HoBi2O4I (P4/mmm): theory against experiment

Lattice constant a. Calculations give 3.89 Å with PBEsol. Measurements give 3.897 Å (diffraction).

Volume. Calculations give 17.96 Å³/atom with PBEsol, 18.41 Å³/atom with r²SCAN, 18.62 Å³/atom with MACE-MPA-0 (machine-learned potential) and 18.86 Å³/atom with PBE. Measurements give 18.15 Å³/atom (diffraction).

Lattice constant c. Calculations give 9.494 Å with PBEsol. Measurements give 9.559 Å (diffraction).